First-principles data

At the SevenNet-l3i5 (machine-learned potential) level, Sn2Cd3STe4 (C2/m) shows a B0 of 24 GPa.

According to DFT-r2SCAN, Nb4MoSi3C8 (P3m1) has a formation energy from the elements of 0.05 eV per atom.

According to optB86b-vdW, La2AgSi (Fm-3m) has a cell volume per atom of 26.0 Å³/atom.

According to r²SCAN-L, Co2N (Pbcn) has a formation energy from the elements of 0.07 eV per atom.

According to DFT-PBEsol, V5Cr3 (P4/mmm) has a cell volume per atom of 12.2 Å³/atom.

At the DFT-HSE06 level, layered perovskite strontium pyroniobate (Cmc2_1) (ε_[001] = -0.8%, uniaxial) shows a calculated smallest direct gap of 4.285 eV. Experiment gives Sr2Nb2O7 (Cmc21) an optical gap of 3.87 eV (at an unstated temperature, by diffuse reflectance, on a powder).

According to HSE06+D3, C6Br6 (P2_1/c) ((100)-plane biaxial strain: +0.75%) has a cell volume per atom of 23.3 Å³/atom.

At the MS2 level, RbYBiH (R3m) (with the lattice vectors of RbInBiH) (remark: doubtful) shows an electron effective mass m* of 1.78 m_0.

According to DFT-HSE06, VRh3 (Pm-3m) ((001)-plane biaxial strain: -0.8%) (remark: doubtful: the average over energy may be far from the value at the Fermi level itself, and can even change the other way) has a density of states within about 0.2 eV of the Fermi energy of 0.363 states/eV per atom.

According to DFT-r2SCAN, Rh6CoNiAl8 (I4/mmm) ((001)-plane biaxial strain: +3%) has a cell volume per atom of 13.3 Å³/atom.

At the DFT (LDA) level, TaW3Se5Te3 (P3m1) shows a formation energy from the elements of -0.26 eV per atom.

At the HSE06+D3 level, CH3N3O2Se (P-1) shows a cell volume per atom of 12.1 Å³/atom.

At the vdW-DF3-opt1 level, RhCoInAl (F-43m) shows a cell volume per atom of 14.1 Å³/atom.

According to DFT-PBEsol, ordered Ta0.75Nb0.25Ru (I4/mmm) (ε_[110] = +1.6%, uniaxial) has a calculated band gap of 0.00 eV.

At the r²SCAN+D3(BJ) level, ordered Sn0.5Ge0.5Bi2Te4 (Cm) (ε_[010] = -1.5%, uniaxial) shows a first-shell Bi bond distance (max.) of 3.276 angstrom and an average strain perpendicular to the loading direction of 0.527 %.

According to DFT-r2SCAN, In4Ga2P3As3 (P3m1) has a B0 of 67 GPa.

At the DFT (LDA) level, HfTaSi2C4 (P3m1) shows a density of states within about 0.2 eV of the Fermi energy of 0.368 states/eV per atom.

According to HSE06+D3, ZrPt2Se6 (C2/m) ((001)-plane biaxial strain: -2.4%) has an electron effective mass m* of 0.44 m_0.

According to B1WC, Ba2VInAl2S8 (P-42m) has a highest spin magnetic moment among all atomic sites of 1.881 μB.

According to B1WC, Cs2NaP (P6_3/mmc) (with the lattice vectors of Rb2NaP) has a calculated smallest direct gap of 1.632 eV.

At the DFT-HSE06 level, Sc4C3 (I-43d) ((110)-plane biaxial strain: -1.6%) shows a calculated band gap of 0.93 eV.

According to DFT-HSE06, Mg3Zn3S4Se2 (P3m1) (under uniaxial strain of +2% in the [1-100] direction, other dimensions fixed) has a calculated smallest direct gap of 2.956 eV, a reciprocal of the direction-averaged inverse hole effective mass of 0.516 m_0, a total energy per atom referenced to zero strain of 2.441 meV per atom and a tension-positive uniaxial stress of 1.854 GPa.

At the DFT-PBEsol level, ordered InP0.8Sb0.2 (I-4m2) (ε_[001] = +1.5%, uniaxial) shows a cell volume per atom of 27.2 Å³/atom.

According to HISS+SOC, Sc6CuTeSe (P-6) has a calculated band gap of 0.00 eV.